Calculated properties

Within GW (G₀W₀@PBE), ordered AlP0.5As0.5 in R3m ((0001)-plane biaxial strain: -1.2%) is found to have a computed minimum direct energy gap of 2.934 eV.
Ag1 Na1 O1 in I4/mmm (+1% uniaxial strain parallel to [001]) was studied in PBE, where its static relative permittivity equals 7.
ordered Sc0.5Al0.5N in P-6m2 (fixed InAlN2 cell) was studied in r2SCAN, where its conduction-band effective mass equals 0.24 mₑ.
Hf1 S4 Sn1 in P3m1 ((0001)-plane biaxial strain: +2%) was studied in PET-OMat-S+D3(BJ) (machine-learned potential), where its V/N equals 23 Å³ per atom.
Within r2SCAN+D4, Cs1 O6 Se2 in Fd-3m (remark: without LO-TO splitting) is found to have a highest-frequency Γ mode without LO–TO splitting of 545 cm^-1.
orthorhombic tridymite (SiO2) in C2221 (+1.5% (001) biaxial strain, out-of-plane dimension fixed) was studied in PBEsol, where its lowest ω_opt(Γ) (< 0 if imaginary) equals 42.74 cm^-1, its average ε∞ equals 2.183 and its directionally averaged long-wavelength refractive index equals 1.477. In the lab, unstrained SiO2 (phase not stated) shows a refractive index of 1.54 (powder, filler pigment). In the lab, unstrained SiO2 (α-quartz, P3121) shows an electronic permittivity of 2.4.
antiperovskite Mn3GaC in Pm-3m (no spin) was studied in PBE, where its density of states N(E) averaged over approximately EF ± 0.4 eV equals 1.593 states/eV per atom and its energy difference ΔE with respect to the ferromagnetically initialised state equals 171.8 meV per Mn atom.
Bi2 Cl8 S2 Zn3 in C2/m ((001)-plane biaxial strain: -1%) was studied in PBE+D3(BJ), where its strain energy per atom equals 1.456 meV atom⁻¹ and its average in-plane stress (σxx + σyy)/2 (tensile > 0) equals -0.720 GPa.
Within PBE, As1 Cd1 Cl1 Hg1 in P3m1 (at a pressure of 0.5 GPa) is found to have a volume change of -1.679 %.
Within MACE-MPA-0 (machine-learned potential), Ca2 Ge1 O4 in Pbam is found to have a bulk modulus K of 124 GPa.
Within r2SCAN, N5 Nb1 Ti4 in R-3m is found to have a density of states N(E) averaged over approximately EF ± 0.2 eV of 0.430 states/eV per atom.
zincblende ZnS in F-43m (-1% uniaxial strain parallel to [110]) was studied in HSE06@PBE, where its computed minimum direct energy gap equals 3.131 eV. Experiment gives unstrained ZnS (zincblende, F-43m) a band gap of 3.54 eV (300 K, direct).
Within PBE, Sn2SiC in Pmm2 is found to have a V/N of 21 Å³ per atom.
O7 Sb2 Ti2 in Fd-3m was studied in SevenNet-0 (machine-learned potential), where its longitudinal acoustic velocity (polycrystalline average) equals 6.753 km/s, its polycrystalline shear wave velocity equals 3.416 km/s and its θD from elastic constants equals 494.4 K.
Within rev-vdW-DF2, Mo3 Nb1 S7 Se1 in P3m1 is found to have a density of states N(E) averaged over approximately EF ± 0.4 eV of 0.191 states/eV per atom.
Within r2SCAN, Cu1 P2 in P21/c (remark: without LO-TO splitting) is found to have a highest-frequency Γ mode without LO–TO splitting of 492 cm^-1. In experiments on Cu1 P2 (monoclinic, P21/c), the highest zone-centre phonon is 496 cm⁻¹ (film, 300 K, Raman).
NbTa5IrPt in Pmm2 was studied in PET-OMat-S (machine-learned potential), where its bulk modulus K equals 216 GPa.
Within LDA, ordered Ge0.3Si0.7 in R3m is found to have a conduction-band effective mass of 0.26 mₑ.
Within PBEsol, hexagonal close-packed Ta is found to have a density of 16.64 g/cc, a mean nearest-neighbor separation of 2.864 Å, a length of lattice vector a of 2.864 Å, a lattice constant c of 5.084 Å and a minimum Ta–neighbor distance d_min of 2.864 Å. When Ta (cubic, Im-3m) is measured, the density is 16.6 g/cm³.
Within PBEsol, O5 Sn1 W1 in Cm (remark: doubtful) is found to have a directional harmonic mean hole mass ⟨1/mh*⟩⁻¹ of 5.515 mₑ.
Si5 Sn1 in P3m1 was studied in GFN1-xTB (tight binding), where its V/N equals 23 Å³ per atom.
Ca1 Fe2 Se4 in Fd-3m was studied in MACE-MPA-0 (machine-learned potential) (remark: not the ground state), where its bulk modulus K equals 54 GPa.
As1 Cl2 Fe4 P1 in P4mm ((001)-plane biaxial strain: +1%) was studied in PBE+D3(BJ), where its length of lattice vector a equals 3.472 Å, its lattice constant c equals 22.86 Å, its density equals 4.823 g/cc, its mean nearest-neighbor separation equals 2.362 Å, its minimum first-shell coordination distance d_min of Cl equals 2.403 Å and its longest Cl bond length in the first coordination shell equals 2.420 Å.
Cd1 Mn1 S2 Sb2 in Pm was studied in LDA, where its density equals 6.489 g/cc, its mean nearest-neighbor separation equals 2.425 Å, its length of lattice vector a equals 5.352 Å, its cell length b equals 3.609 Å, its lattice constant c equals 6.294 Å and its angle between the a and c axes of the conventional cell equals 91.26 degrees.